Computed values

At the PBE0@PBE level, a two-dimensional (2D) nanosheet of delta-gallium monoselenide (space group P63mc) (2-layer) shows an ionization potential of 6.21 eV. In experiments on GaSe (P-6m2), the ionisation energy is 5.4 eV (ultraviolet photoemission in ultrahigh vacuum).
According to HSE06@PBE, the (111) surface of vacancy-ordered double perovskite Cs2SnCl6 (space group Fm-3m) (11.9 Å film) has an ionization potential of 7.80 eV.
According to HSE06@PBE, the (11-20) surface of CsBiF6 (space group R-3) (12.4 Å film) has an ionization potential of 11.39 eV.
At the r2SCAN level, a (010)-oriented ordered Cd0.75Zn0.25O surface (space group C2/m) (thickness t = 6.6 Å) shows an ionization potential of 5.05 eV.
At the LDA level, a (11-20)-oriented Ga3P2As surface (space group P3m1) (thickness t = 3.9 Å) shows an ionization potential of 5.66 eV.
At the LDA level, a two-dimensional (2D) nanosheet of B2PN shows an ionization potential of 4.98 eV.
At the PBE+D3 level, a (001)-oriented surface of SnS2 (stannic sulfide) (space group Fd-3m) (thickness t = 5.2 Å) shows an ionization potential of 5.88 eV. Experiment gives SnS2 (2H polytype, hexagonal layered, P-3m1) an ionisation energy of 6.44 eV (single crystal, (001) face, 300 K, XPS valence band and secondary electron cut-off).
At the PBEsol level, a (010)-oriented orthorhombic zinc(II) chloride surface (thickness t = 11.7 Å) shows an ionization potential of 7.54 eV.
At the PBEsol level, a (110)-oriented rock-salt barium monotelluride surface (space group Fm-3m) (thickness t = 14.8 Å) shows an ionization potential of 3.98 eV. Experiment gives BaTe (cubic, Fm-3m) an ionisation energy of 4.8 eV (298 K, photoelectric threshold).
According to r2SCAN, a (001)-oriented HfVO4 surface (space group P21) (thickness t = 9.9 Å) has an ionization potential of 2.94 eV.
According to PBEsol, a (100)-oriented monoclinic sodium nickel dioxide surface (thickness t = 5.0 Å) has an ionization potential of 6.47 eV.
According to LDA, a two-dimensional (2D) nanosheet of 3R-MoSSe (3-layer) (remark: doubtful) has an ionization potential of 5.98 eV.